Calculated properties

CsAgO [I4/mmm] was studied in DFT (PBE), where its lattice constant a equals 10.42 Å and its lattice constant c equals 6.298 Å. Experimentally, it has a = 10.243, c = 6.168 Å (diffraction). Within DFT (r2SCAN), HfMoN2 [P-6m2] is found to have a lattice constant a of 2.947 Å and a lattice constant c of 5.798 Å. Zr substituting for Hf (site 2 of 4) in Hf4TiC2N3 [Cm] (1 in 12) was studied in DFT (r2SCAN), where its lattice constant a equals 5.563 Å, its lattice constant b equals 3.213 Å, its lattice constant c equals 13.13 Å, its mean distance from the doped site to its 6 nearest neighbours equals 2.327 Å and its change in volume per atom equals 0.339 %. A vanadium dopant on a W site (next to 3 Se and 3 Te) in ordered WSe1.5Te0.5 [P3m1, trigonal] (1 in 8) was studied in rev-vdW-DF2, where its lattice constant a equals 3.367 Å, its lattice constant c equals 13.24 Å, its mean distance from the doped site to its 6 nearest neighbours equals 2.583 Å and its change in volume per atom equals -0.366 %. An isolated sheet of MoSTe was studied in DFT (PBE), where its lattice constant a equals 3.365 Å and its height between the outermost atoms equals 3.377 Å. Within DFT (PBE), ordered Hg0.5Zn0.5Se [R3m, rhombohedral] is found to have a lattice constant a of 4.229 Å, a lattice constant c of 20.89 Å, a density of 6.526 g/cm³, a mean distance to the nearest neighbour of 2.541 Å and a mean distance from Hg to its 4 nearest neighbours of 2.672 Å. Li2BaTa2O7 [I4/mmm] was studied in DFT (PBEsol), where its lattice constant a equals 3.982 Å and its lattice constant c equals 18.16 Å. Within DFT (PBEsol), the P_Si defect in Ge2Si [Cm, monoclinic] (1 in 10) is found to have a lattice constant a of 6.843 Å, a lattice constant b of 11.89 Å, a lattice constant c of 3.948 Å, a mean distance from the doped site to its 4 nearest neighbours of 2.413 Å and a change in volume per atom of -0.164 %. Within DFT (PBE), Bi2Te [P-3m1, trigonal] is found to have a lattice constant a of 4.449 Å and a lattice constant c of 24.91 Å. tiemannite (mercury(II) selenide) was studied in DFT (PBE), where its lattice constant a equals 6.260 Å, its density equals 7.568 g/cm³, its mean distance to the nearest neighbour equals 2.711 Å and its mean distance from Se to its 4 nearest neighbours equals 2.711 Å. As measured, HgSe (F-43m) has a = 6.085 Å (zincblende, 300 K) and a density of 8.26 g/cm³ (cubic). K2BrI [P4/mmm] was studied in DFT (PBE), where its lattice constant a equals 4.200 Å and its lattice constant c equals 8.396 Å. GeSi11 [Cm, monoclinic] was studied in DFT (PBE), where its lattice constant a equals 12.89 Å, its lattice constant b equals 3.889 Å and its lattice constant c equals 10.99 Å. TiN (titanium(III) nitride) was studied in DFT (PBE), where its lattice constant a equals 4.249 Å. When it is measured, a = 4.24 Å. AlB2-type lutetium diboride was studied in DFT (PBEsol), where its lattice constant a equals 3.212 Å, its lattice constant c equals 3.654 Å, its density equals 9.996 g/cm³, its mean distance to the nearest neighbour equals 2.104 Å and its mean distance from Lu to its 12 nearest neighbours equals 2.603 Å. In experiments on LuB2 (P6/mmm), a = 3.244, c = 3.706 Å (diffraction) and the density is 9.76 g/cm³ (hexagonal). The N_O defect (3-fold site) in polar orthorhombic zirconium(IV) oxide (12.5% N) was studied in DFT (r2SCAN), where its lattice constant a equals 5.297 Å, its lattice constant b equals 5.099 Å, its lattice constant c equals 5.145 Å, its mean distance from the doped site to its 3 nearest neighbours equals 2.189 Å and its change in volume per atom equals 1.488 %. Within rev-vdW-DF2, GeSb2SeTe3 [R3m, rhombohedral] is found to have a lattice constant a of 4.219 Å, a lattice constant c of 40.61 Å, a density of 6.190 g/cm³, a mean distance to the nearest neighbour of 2.936 Å and a mean spacing of the layers of 13.54 Å. Within DFT (PBEsol), W substituting for Ta (site 1 of 2) in LuScTa2O8 [P2] (1 in 4) is found to have a lattice constant a of 4.900 Å, a lattice constant b of 5.656 Å, a lattice constant c of 5.124 Å, a mean distance from the doped site to its 6 nearest neighbours of 1.984 Å and a change in volume per atom of -0.646 %. B1 rubidium hydride was studied in DFT (r2SCAN), where its lattice constant a equals 6.003 Å. Experiment gives RbH (Fm-3m) a = 6.037 Å (rock salt, X-ray diffraction). MoSBr [F-43m, cubic] was studied in DFT (PBE), where its lattice constant a equals 10.06 Å. Within DFT (PBE), the Sn_Ga defect (site 2 of 2) in ScInGa2O6 [R3, rhombohedral] (12.5% Sn) is found to have a lattice constant a of 5.324 Å, a lattice constant c of 14.21 Å, a mean distance from the doped site to its 6 nearest neighbours of 2.150 Å and a change in volume per atom of 2.530 %. Within DFT (PBE), the Zn_Ni defect (site 1 of 2) in InSbNi2O6 [R3, rhombohedral] (12.5% Zn) (remark: not the ground state) is found to have a lattice constant a of 5.299 Å, a lattice constant c of 14.18 Å, a mean distance from the doped site to its 6 nearest neighbours of 2.151 Å and a change in volume per atom of 0.433 %. Within DFT (r2SCAN), the Zn_In defect in ordered In0.25Ga0.75As [Amm2, orthorhombic] (1 in 4) is found to have a lattice constant a of 4.041 Å, a lattice constant b of 8.136 Å, a lattice constant c of 11.55 Å, a mean distance from the doped site to its 4 nearest neighbours of 2.425 Å and a change in volume per atom of -1.783 %. The Ge_Ga defect in GaAlO3 [R32, rhombohedral] (25% Ge) was studied in DFT (PBEsol), where its lattice constant a equals 4.936 Å, its lattice constant c equals 13.31 Å, its mean distance from the doped site to its 6 nearest neighbours equals 2.084 Å and its change in volume per atom equals 2.363 %. Within DFT (r2SCAN), Zn6WTeN8 [Pm] is found to have a lattice constant a of 5.349 Å, a lattice constant b of 6.548 Å, a lattice constant c of 5.670 Å and a β of the conventional cell of 90.05 °.